PBEsol+DMFT at 600 K with a fixed double counting, paramagnetic run on NiAs-type RhBi, double counting: fixed, kelvin: 600 finished: calculated paramagnetic-phase band gap from dynamical mean-field theory = 0.0 eV, DFT+DMFT mass enhancement factor = 1.10, Sommerfeld coefficient γ per formula unit from DMFT = 3.3 mJ/(mol K²), largest dynamically screened local magnetic moment along a single axis in the paramagnetic phase (DMFT) = 0.05 Bohr magnetons, largest instantaneous local magnetic moment along one axis from DMFT = 1.14 Bohr magnetons; vs expt.: RhBi (B8_1, P63/mmc): band gap 0 eV (a metal, no gap)
PBEsol+DMFT at 600 K with a fixed double counting, paramagnetic run on Nb2Mn2Si (space group C2/m), double counting: fixed, bands: pbesol, kelvin: 600 finished: calculated paramagnetic-phase band gap from dynamical mean-field theory = 0.0 eV, DFT+DMFT mass enhancement factor = 2.29, Sommerfeld coefficient γ per formula unit from DMFT = 39.0 mJ/(mol K²), largest dynamically screened local magnetic moment along a single axis in the paramagnetic phase (DMFT) = 1.35 Bohr magnetons, largest instantaneous local magnetic moment along one axis from DMFT = 2.38 Bohr magnetons
PBEsol+DMFT at 600 K with a fixed double counting, paramagnetic run on TaVC (space group P3m1) finished: calculated paramagnetic-phase band gap from dynamical mean-field theory = 0.0 eV, DFT+DMFT mass enhancement factor = 1.15, Sommerfeld coefficient γ per formula unit from DMFT = 2.5 mJ/(mol K²), largest instantaneous local magnetic moment along one axis from DMFT = 1.77 Bohr magnetons, largest dynamically screened local magnetic moment along a single axis in the paramagnetic phase (DMFT) = 0.07 Bohr magnetons
PBEsol+DMFT at 600 K with U = 6.8 eV and a fixed double counting, paramagnetic run on tetragonal Co6Ni4Pd3Cu11 (space group I4/mmm), u: 6.8, double counting: fixed, bands: pbesol, kelvin: 600 finished: calculated paramagnetic-phase band gap from dynamical mean-field theory = 0.0 eV, DFT+DMFT mass enhancement factor = 2.10, Sommerfeld coefficient γ per formula unit from DMFT = 149.9 mJ/(mol K²), largest dynamically screened local magnetic moment along a single axis in the paramagnetic phase (DMFT) = 0.95 Bohr magnetons, largest instantaneous local magnetic moment along one axis from DMFT = 1.66 Bohr magnetons
PBEsol+DMFT at 600 K with U = 4.7 eV and J = 0.1 eV, paramagnetic run on tetragonal Nb3TcO10 (space group I4/mmm), u: 4.7, j: 0.1, double counting: following, bands: pbesol, kelvin: 600 finished: calculated paramagnetic-phase band gap from dynamical mean-field theory = 0.0 eV, DFT+DMFT mass enhancement factor = 1.29, Sommerfeld coefficient γ per formula unit from DMFT = 24.9 mJ/(mol K²), largest dynamically screened local magnetic moment along a single axis in the paramagnetic phase (DMFT) = 0.33 Bohr magnetons, largest instantaneous local magnetic moment along one axis from DMFT = 1.60 Bohr magnetons
r2SCAN+DMFT at 600 K with a fixed double counting, paramagnetic run on rhombohedral Na4PbTi3(CN2)8 (space group R-3m), double counting: fixed, bands: r2scan, kelvin: 600 finished: calculated paramagnetic-phase band gap from dynamical mean-field theory = 0.0 eV, largest dynamically screened local magnetic moment along a single axis in the paramagnetic phase (DMFT) = 0.49 Bohr magnetons, largest instantaneous local magnetic moment along one axis from DMFT = 1.38 Bohr magnetons
PBEsol+DMFT at 600 K with a fixed double counting, paramagnetic run on Mn3Ge7 (space group Im-3m), double counting: fixed, bands: pbesol, kelvin: 600 finished: calculated paramagnetic-phase band gap from dynamical mean-field theory = 0.0 eV, DFT+DMFT mass enhancement factor = 2.47, Sommerfeld coefficient γ per formula unit from DMFT = 62.2 mJ/(mol K²), largest dynamically screened local magnetic moment along a single axis in the paramagnetic phase (DMFT) = 1.17 Bohr magnetons, largest instantaneous local magnetic moment along one axis from DMFT = 2.20 Bohr magnetons
r2SCAN+DMFT at 600 K with a fixed double counting, paramagnetic run on tetragonal LaCrCoSi2 (space group P4/nmm), double counting: fixed, bands: r2scan, kelvin: 600 finished: calculated paramagnetic-phase band gap from dynamical mean-field theory = 0.0 eV
PBEsol+DMFT at 600 K with a fixed double counting, paramagnetic run on hexagonal Zr3Fe3Ga2Si (space group P-62m), double counting: fixed, bands: pbesol, kelvin: 600 finished: calculated paramagnetic-phase band gap from dynamical mean-field theory = 0.0 eV, DFT+DMFT mass enhancement factor = 2.10, Sommerfeld coefficient γ per formula unit from DMFT = 35.8 mJ/(mol K²), largest dynamically screened local magnetic moment along a single axis in the paramagnetic phase (DMFT) = 0.88 Bohr magnetons, largest instantaneous local magnetic moment along one axis from DMFT = 1.98 Bohr magnetons
PBEsol+DMFT at 600 K with a fixed double counting, paramagnetic run on orthorhombic Ti3VC4 (space group Cmmm) finished: calculated paramagnetic-phase band gap from dynamical mean-field theory = 0.0 eV, DFT+DMFT mass enhancement factor = 1.12, Sommerfeld coefficient γ per formula unit from DMFT = 6.4 mJ/(mol K²), largest instantaneous local magnetic moment along one axis from DMFT = 1.71 Bohr magnetons, largest dynamically screened local magnetic moment along a single axis in the paramagnetic phase (DMFT) = 0.14 Bohr magnetons
PBEsol+DMFT at 600 K with a fixed double counting, paramagnetic run on hexagonal Co2TiIn (space group P6_3/mmc) finished: calculated paramagnetic-phase band gap from dynamical mean-field theory = 0.0 eV, DFT+DMFT mass enhancement factor = 1.83, Sommerfeld coefficient γ per formula unit from DMFT = 18.5 mJ/(mol K²), largest instantaneous local magnetic moment along one axis from DMFT = 1.61 Bohr magnetons, largest dynamically screened local magnetic moment along a single axis in the paramagnetic phase (DMFT) = 0.45 Bohr magnetons
PBEsol+DMFT at 600 K with a fixed double counting, paramagnetic run on hexagonal Mg4Co5Ru3 (space group P-6m2), double counting: fixed, bands: pbesol, kelvin: 600 finished: calculated paramagnetic-phase band gap from dynamical mean-field theory = 0.0 eV, DFT+DMFT mass enhancement factor = 1.80, Sommerfeld coefficient γ per formula unit from DMFT = 64.9 mJ/(mol K²), largest dynamically screened local magnetic moment along a single axis in the paramagnetic phase (DMFT) = 0.70 Bohr magnetons, largest instantaneous local magnetic moment along one axis from DMFT = 1.53 Bohr magnetons
PBEsol+DMFT at 600 K with a fixed double counting, paramagnetic run on hexagonal VMn3Al2C2 (space group P6_3/mmc), double counting: fixed, bands: pbesol, kelvin: 600 finished: calculated paramagnetic-phase band gap from dynamical mean-field theory = 0.0 eV, DFT+DMFT mass enhancement factor = 3.13, Sommerfeld coefficient γ per formula unit from DMFT = 63.6 mJ/(mol K²), largest dynamically screened local magnetic moment along a single axis in the paramagnetic phase (DMFT) = 1.39 Bohr magnetons, largest instantaneous local magnetic moment along one axis from DMFT = 2.36 Bohr magnetons
r2SCAN+DMFT at 600 K with a fixed double counting, paramagnetic run on LaFe2Ge2 (space group I4/mmm), double counting: fixed, bands: r2scan, kelvin: 600 finished: calculated paramagnetic-phase band gap from dynamical mean-field theory = 0.0 eV, largest dynamically screened local magnetic moment along a single axis in the paramagnetic phase (DMFT) = 1.48 Bohr magnetons, largest instantaneous local magnetic moment along one axis from DMFT = 2.23 Bohr magnetons; vs expt.: LaFe2Ge2 (I4/mmm): band gap 0 eV (a metal, no gap)
r2SCAN+DMFT at 600 K with a fixed double counting, paramagnetic run on orthorhombic VPdGe (space group Pnma), double counting: fixed, bands: r2scan, kelvin: 600 finished: calculated paramagnetic-phase band gap from dynamical mean-field theory = 0.0 eV, largest dynamically screened local magnetic moment along a single axis in the paramagnetic phase (DMFT) = 0.97 Bohr magnetons, largest instantaneous local magnetic moment along one axis from DMFT = 2.14 Bohr magnetons
r2SCAN+DMFT at 600 K with a fixed double counting, paramagnetic run on cubic TaMn (space group Pm-3m), double counting: fixed, bands: r2scan, kelvin: 600 finished: calculated paramagnetic-phase band gap from dynamical mean-field theory = 0.0 eV, DFT+DMFT mass enhancement factor = 1.11
r2SCAN+DMFT at 600 K with a fixed double counting, paramagnetic run on cubic TaVFe4 (space group F-43m), double counting: fixed, bands: r2scan, kelvin: 600 finished: calculated paramagnetic-phase band gap from dynamical mean-field theory = 0.0 eV, largest dynamically screened local magnetic moment along a single axis in the paramagnetic phase (DMFT) = 0.66 Bohr magnetons, largest instantaneous local magnetic moment along one axis from DMFT = 1.97 Bohr magnetons
r2SCAN+DMFT at 600 K with a fixed double counting, paramagnetic run on MgHfFe2Si2H2 (space group P4mm), double counting: fixed, bands: r2scan, kelvin: 600 finished: calculated paramagnetic-phase band gap from dynamical mean-field theory = 0.0 eV, largest dynamically screened local magnetic moment along a single axis in the paramagnetic phase (DMFT) = 0.62 Bohr magnetons, largest instantaneous local magnetic moment along one axis from DMFT = 1.73 Bohr magnetons
PBEsol+DMFT at 600 K, paramagnetic run on orthorhombic BaCoN (space group Cmcm), double counting: following, bands: pbesol, kelvin: 600 finished: calculated paramagnetic-phase band gap from dynamical mean-field theory = 0.0 eV, DFT+DMFT mass enhancement factor = 4.88, Sommerfeld coefficient γ per formula unit from DMFT = 50.6 mJ/(mol K²), largest dynamically screened local magnetic moment along a single axis in the paramagnetic phase (DMFT) = 1.30 Bohr magnetons, largest instantaneous local magnetic moment along one axis from DMFT = 1.82 Bohr magnetons
r2SCAN+DMFT at 600 K with a fixed double counting, paramagnetic run on tetragonal Ti2Co2NiCuZnIn (space group P4/nmm), double counting: fixed, bands: r2scan, kelvin: 600 finished: calculated paramagnetic-phase band gap from dynamical mean-field theory = 0.0 eV, largest dynamically screened local magnetic moment along a single axis in the paramagnetic phase (DMFT) = 0.38 Bohr magnetons, largest instantaneous local magnetic moment along one axis from DMFT = 1.60 Bohr magnetons
r2SCAN+DMFT at 600 K with a fixed double counting, paramagnetic run on YMgCo4 (space group F-43m), double counting: fixed, bands: r2scan, kelvin: 600 finished: calculated paramagnetic-phase band gap from dynamical mean-field theory = 0.0 eV, largest dynamically screened local magnetic moment along a single axis in the paramagnetic phase (DMFT) = 0.43 Bohr magnetons, largest instantaneous local magnetic moment along one axis from DMFT = 1.46 Bohr magnetons
PBEsol+DMFT at 600 K with a fixed double counting, paramagnetic run on rhombohedral Ca2MnAl3 (space group R-3m), double counting: fixed, bands: pbesol, kelvin: 600 finished: calculated paramagnetic-phase band gap from dynamical mean-field theory = 0.0 eV, largest dynamically screened local magnetic moment along a single axis in the paramagnetic phase (DMFT) = 3.34 Bohr magnetons, largest instantaneous local magnetic moment along one axis from DMFT = 3.51 Bohr magnetons
r2SCAN+DMFT at 600 K, paramagnetic run on hexagonal VSi2N4 (space group P6_3/mmc), double counting: following, bands: r2scan, kelvin: 600 finished: calculated paramagnetic-phase band gap from dynamical mean-field theory = 0.0 eV, largest dynamically screened local magnetic moment along a single axis in the paramagnetic phase (DMFT) = 0.50 Bohr magnetons, largest instantaneous local magnetic moment along one axis from DMFT = 1.67 Bohr magnetons
PBEsol+DMFT at 600 K with a fixed double counting, paramagnetic run on orthorhombic CrGe2 (space group Pnma), double counting: fixed, bands: pbesol, kelvin: 600 finished: calculated paramagnetic-phase band gap from dynamical mean-field theory = 0.0 eV, DFT+DMFT mass enhancement factor = 1.60, Sommerfeld coefficient γ per formula unit from DMFT = 3.1 mJ/(mol K²), largest dynamically screened local magnetic moment along a single axis in the paramagnetic phase (DMFT) = 0.50 Bohr magnetons, largest instantaneous local magnetic moment along one axis from DMFT = 2.14 Bohr magnetons